| Crystal | Space group | Theory | K$_0$ [GPa] | experimental value |
|---|---|---|---|---|
| Cu3BiS4 | P-43m | PET-OMAD-S (machine-learned potential) | 75 | - |
| scandium barium tin oxide (Sc$_2$BaSnO$_6$) | R3 | MACE-MPA-0 (machine-learned potential) | 125 | - |
| Rb$_2$Li$_2$TeSe | Imma | PET-OMat-S (machine-learned potential) | 18 | - |
| Zn$_6$S$_3$Se$_2$Te | R3m | Stillinger-Weber (force field) | 92 | - |
| Cs3RbNa2P2 | P3m1 | GGA-PBEsol | 10 | - |
| Li2PbF6 | P-31m | GGA-PBEsol | 57 | - |
| Ti$_2$Pt$_2$Ni$_2$InAl | P-4m2 | MACE-MPA-0 (machine-learned potential) | 163 | - |
| BaO6Se2Sr | R-3, #148 | HISS | 50 | - |
| SnGeTiO$_6$ | P312 | MACE-MPA-0+D3(BJ) (machine-learned potential) | 194 | - |
| CaLaCoCu intermetallic | Amm2 | MACE-MPA-0 (machine-learned potential) | 43 | - |
| Hg$_3$ZnSe$_3$Te | Pm | GGA-PBEsol | 51 | - |
| Sr$_2$Pd$_2$SbAs | C2/m | GGA-PBEsol | 65 | - |
| BiSbSe$_2$Te | P2$_1$/m | BEEF-vdW | 13 | BiSbSe2Te (alloy, R-3m): bulk modulus = 46.5 GPa (high-pressure X-ray diffraction) |
| BeZn3S4 | P-43m | GGA-PBEsol | 83 | - |
| potassium lithium selenide (KLiSe) | P4/nmm | GGA-PBEsol | 26 | - |
| In$_2$AlAs$_2$Sb | P3m1 | MACE-MPA-0 (machine-learned potential) | 49 | - |